Cd5S2SeTe2 (space group I-4m2), +1.2% uniaxial strain along [001] by PBE -> cell parameter a 4.425 Å, c-axis lattice parameter 31.46 Å, calculated density 5.178 g cm⁻³, mean nearest-neighbor separation 2.688 Å, shortest Te–neighbor distance in the first coordination shell 2.836 Å, maximum first-shell bond length around tellurium 2.837 Å
marcasite-type RuAs₂ by PBEsol -> cell parameter a 5.432 Å, b-axis lattice constant 6.171 Å, c-axis lattice parameter 2.966 Å, calculated density 8.380 g cm⁻³, mean nearest-neighbor separation 2.434 Å, shortest As–neighbor distance in the first coordination shell 2.434 Å; vs experiment: a = 5.41, b = 6.17 Å (on the paper's own axes), density 8.364 g/cm³ (loellingite, 298 K)
In5P4As (space group I-4), at 2 GPa by PBE -> cell parameter a 9.371 Å, c-axis lattice parameter 5.928 Å, calculated density 4.931 g cm⁻³, mean nearest-neighbor separation 2.557 Å, shortest In–neighbor distance in the first coordination shell 2.549 Å, maximum first-shell bond length around indium 2.627 Å
trigonal Se (space group #154) by PBE (remark: doubtful) -> cell parameter a 4.485 Å; vs experiment: a = 4.364, c = 4.959 Å (metallic, hexagonal A8, 298 K)
RbGdCdSe₃ (space group #63) by PBE+U -> cell parameter a 4.324 Å, b-axis lattice constant 15.69 Å, c-axis lattice parameter 11.29 Å
Ga₃Al₄P₂As₅ (space group #8) by PBEsol -> cell parameter a 17.29 Å, b-axis lattice constant 3.968 Å, c-axis lattice parameter 9.714 Å, calculated density 4.051 g cm⁻³, mean nearest-neighbor separation 2.411 Å, conventional-cell β 112.0 degrees
Mo₄Fe₂C (space group #227) by PBE -> cell parameter a 11.32 Å; vs experiment: a = 11.26 Å
Mg₃Cd₂Zn₃O₈ (space group #156), -1.5% uniaxial deformation along [11̄00] by PBE -> cell parameter a 3.323 Å, c-axis lattice parameter 21.94 Å, calculated density 4.868 g cm⁻³, mean nearest-neighbor separation 2.011 Å, shortest O–neighbor distance in the first coordination shell 1.977 Å, maximum first-shell bond length around oxygen 2.232 Å
L11 NiCu (space group R-3m), -2.4% biaxial strain in the (0001) plane by PBEsol -> cell parameter a 2.418 Å, c-axis lattice parameter 12.43 Å, calculated density 9.680 g cm⁻³, mean nearest-neighbor separation 2.418 Å, shortest Ni–neighbor distance in the first coordination shell 2.418 Å, maximum first-shell bond length around nickel 2.497 Å
HfW₂N₃ (space group #164), under an applied pressure of 16 GPa by PBE -> cell parameter a 3.036 Å, c-axis lattice parameter 7.711 Å, calculated density 15.86 g cm⁻³, mean nearest-neighbor separation 2.152 Å, shortest W–neighbor distance in the first coordination shell 2.131 Å, maximum first-shell bond length around tungsten 2.221 Å
HfTi₂N₃ (space group #71), +1.2% uniaxial deformation along [100] by PBE -> cell parameter a 3.125 Å, b-axis lattice constant 4.351 Å, c-axis lattice parameter 9.224 Å, calculated density 8.374 g cm⁻³, mean nearest-neighbor separation 2.155 Å, shortest Ti–neighbor distance in the first coordination shell 2.144 Å
Hf2GeSiO8 (space group I-4) by PBEsol -> cell parameter a 4.788 Å, c-axis lattice parameter 10.44 Å, calculated density 8.127 g cm⁻³, mean nearest-neighbor separation 1.787 Å, shortest Hf–neighbor distance in the first coordination shell 2.097 Å, maximum first-shell bond length around hafnium 2.283 Å
Ir₂RhNiAl₄ (space group #99), +1.5% (001) biaxial strain by PBE -> cell parameter a 3.030 Å, c-axis lattice parameter 11.69 Å, calculated density 10.12 g cm⁻³, mean nearest-neighbor separation 2.581 Å, shortest Ir–neighbor distance in the first coordination shell 2.616 Å, maximum first-shell bond length around iridium 3.030 Å
InGaAl2O6 (space group R3) by PBE -> cell parameter a 5.081 Å, c-axis lattice parameter 13.57 Å, calculated density 5.492 g cm⁻³, mean nearest-neighbor separation 1.939 Å, shortest Ga–neighbor distance in the first coordination shell 1.940 Å, maximum first-shell bond length around gallium 2.128 Å
BaMgSi (space group #129) by PBEsol -> cell parameter a 4.589 Å, c-axis lattice parameter 7.753 Å, calculated density 3.859 g cm⁻³, mean nearest-neighbor separation 3.002 Å; vs experiment: a = 4.61, c = 7.87 Å (anti-PbFCl type), density 3.76 g/cm³ (anti-PbFCl type, from cell volume, X-ray)
Li2CdV2O7 (space group I4/mmm) by PBE+U -> cell parameter a 3.782 Å, c-axis lattice parameter 17.61 Å
NiAs₂ (space group #15) by LDA -> cell parameter a 6.538 Å, b-axis lattice constant 5.871 Å, c-axis lattice parameter 5.881 Å, calculated density 6.952 g cm⁻³, mean nearest-neighbor separation 2.263 Å, conventional-cell β 118.0 degrees; vs experiment: NiAs2 (rammelsbergite, Pnnm): density 7.1 g/cm³ (specific gravity)
Mo₂S₃Se (space group #156), +2.4% uniaxial deformation along [112̄0] by PBE+D3(BJ) -> cell parameter a 3.185 Å, c-axis lattice parameter 12.19 Å, calculated density 5.611 g cm⁻³, mean nearest-neighbor separation 2.415 Å, shortest S–neighbor distance in the first coordination shell 2.391 Å, maximum first-shell bond length around sulfur 2.420 Å
ZnSiO₃ (space group #44), +2.4% (100) biaxial strain by PBEsol -> cell parameter a 2.722 Å, b-axis lattice constant 11.12 Å, c-axis lattice parameter 6.009 Å, calculated density 5.164 g cm⁻³, mean nearest-neighbor separation 1.854 Å, shortest O–neighbor distance in the first coordination shell 1.791 Å; vs experiment: unstrained ZnSiO3 (amorphous): density 3.86 g/cm³ (glass)
YScAlN₃ (space group #44), +1.2% (001) biaxial strain by r2SCAN -> cell parameter a 3.189 Å, b-axis lattice constant 4.715 Å, c-axis lattice parameter 9.450 Å, calculated density 4.741 g cm⁻³, mean nearest-neighbor separation 2.169 Å, shortest Sc–neighbor distance in the first coordination shell 2.164 Å
AlBN₂ (space group #164) by rev-vdW-DF2 -> cell parameter a 2.880 Å, c-axis lattice parameter 13.84 Å, calculated density 2.199 g cm⁻³, mean nearest-neighbor separation 1.663 Å
SnGe (space group #53), -0.5% (001) biaxial strain by r2SCAN -> cell parameter a 4.293 Å, b-axis lattice constant 8.675 Å, c-axis lattice parameter 6.125 Å, calculated density 5.572 g cm⁻³, mean nearest-neighbor separation 2.565 Å, shortest Sn–neighbor distance in the first coordination shell 2.648 Å
Si₂GeSn (space group #115), +1.5% (001) biaxial strain by PBE -> cell parameter a 4.187 Å, c-axis lattice parameter 5.784 Å, calculated density 4.053 g cm⁻³, mean nearest-neighbor separation 2.517 Å, shortest Si–neighbor distance in the first coordination shell 2.488 Å, maximum first-shell bond length around silicon 2.603 Å
Al₂AsSb (space group #115), +1% uniaxial deformation along [110] by PBEsol -> cell parameter a 4.198 Å, c-axis lattice parameter 5.898 Å, calculated density 4.004 g cm⁻³, mean nearest-neighbor separation 2.535 Å, shortest Sb–neighbor distance in the first coordination shell 2.630 Å, maximum first-shell bond length around antimony 2.630 Å
rock-salt LiBr (space group Fm-3m) by PBE -> cell parameter a 5.511 Å, calculated density 3.446 g cm⁻³, mean nearest-neighbor separation 2.755 Å, shortest Br–neighbor distance in the first coordination shell 2.755 Å, maximum first-shell bond length around bromine 2.755 Å; vs experiment: a = 5.49 Å (298 K), density 3.5 g/cm³ (293 K)
GeSiS₄ (space group #82) by PBEsol -> cell parameter a 5.543 Å, c-axis lattice parameter 8.796 Å, calculated density 2.813 g cm⁻³, mean nearest-neighbor separation 2.151 Å
rutile VO₂ by LDA -> cell parameter a 4.534 Å, c-axis lattice parameter 2.723 Å, calculated density 4.921 g cm⁻³, mean nearest-neighbor separation 1.884 Å; vs experiment: a = 4.54 Å (rutile, X-ray diffraction), density 4.65 g/cm³ (C4 (rutile type))
Hf₂SnSiO₈ (space group #119) by r2SCAN -> cell parameter a 6.679 Å, c-axis lattice parameter 6.377 Å, calculated density 7.376 g cm⁻³, mean nearest-neighbor separation 1.834 Å, shortest Sn–neighbor distance in the first coordination shell 1.912 Å, maximum first-shell bond length around tin 1.912 Å
PdNi3Sn2Si2 (space group Pm), -1.5% biaxial strain in the (001) plane by PBEsol -> cell parameter a 5.192 Å, b-axis lattice constant 3.572 Å, c-axis lattice parameter 6.429 Å, calculated density 8.022 g cm⁻³, mean nearest-neighbor separation 2.354 Å, shortest Si–neighbor distance in the first coordination shell 2.247 Å
Ga₄SeS₃ (space group #156) by PBE+D3(BJ) -> cell parameter a 3.649 Å, c-axis lattice parameter 15.58 Å, calculated density 4.196 g cm⁻³, mean nearest-neighbor separation 2.387 Å, shortest S–neighbor distance in the first coordination shell 2.366 Å, maximum first-shell bond length around sulfur 2.368 Å
Co₂Pt₂GeSi₃ (space group #6) by PBEsol -> cell parameter a 5.262 Å, b-axis lattice constant 3.448 Å, c-axis lattice parameter 5.921 Å, calculated density 10.28 g cm⁻³, mean nearest-neighbor separation 2.313 Å, conventional-cell β 90.68 degrees
HfTi₃N₄ (space group #166), +2% uniaxial deformation along [0001] by r2SCAN -> cell parameter a 3.042 Å, c-axis lattice parameter 30.41 Å, calculated density 7.729 g cm⁻³, mean nearest-neighbor separation 2.157 Å, shortest Ti–neighbor distance in the first coordination shell 2.141 Å, maximum first-shell bond length around titanium 2.165 Å